First-principles data

GFN1-xTB (tight binding) run on ordered Ga0.125Al0.875P [Pm] finished: K_0 = 66 GPa
DFT (PBE) run on cubic strontium titanium oxide finished: K_0 = 170 GPa; vs experiment: bulk modulus = 173.3 GPa (cubic perovskite)
PET-OMat-S (machine-learned potential) run on Hg8SSe4Te3 [P3m1] finished: K_0 = 38 GPa
DFT (PBEsol) run on Li3Ag [P63/mmc] finished: K_0 = 27 GPa
DFT (PBEsol) run on CoAl2 [Cmcm] finished: K_0 = 148 GPa
PET-MAD-S 1.6 (machine-learned potential) run on CsBr [Pm-3m], on the lattice of TlBr finished: K_0 = 42 GPa; vs experiment: unstrained CsBr (phase not stated): bulk modulus = 15.8 GPa (298 K, adiabatic, from single-crystal elastic constants, ultrasonic)
MEAM (force field) run on MnCo3 [P-6m2] finished: K_0 = 184 GPa
GFN1-xTB (tight binding) run on ordered Si0.5Sn0.5 [Imm2] finished: K_0 = 62 GPa
DFT (PBEsol) run on Cd3Be3S5Se [P3m1] finished: K_0 = 69 GPa
PET-OMat-S+D3(BJ) (machine-learned potential) run on Hf3Si3N8 [Imm2] finished: K_0 = 160 GPa
PET-MAD-S 1.6 (machine-learned potential) run on Y2AlN3 [Immm] finished: K_0 = 170 GPa
DFT (PBEsol) run on skutterudite iridium triarsenide finished: K_0 = 144 GPa; vs experiment: bulk modulus = 150 GPa (skutterudite)
DFT (PBE) run on fcc metallic rhodium finished: K_0 = 263 GPa; vs experiment: bulk modulus = 251 GPa (powder, 295 K, X-ray diffraction in a diamond anvil cell)
DFT-LDA run on cubic perovskite barium metastannate finished: K_0 = 164 GPa; vs experiment: bulk modulus = 145.87 GPa (ceramic, 298 K, 95% dense, derived from measured E and G)
PET-OMAD-S (machine-learned potential) run on luzonite-type Ga0.75In0.25As finished: K_0 = 59 GPa
PBE+D3(BJ) run on ordered InSe0.75S0.25 [P3m1] finished: K_0 = 27 GPa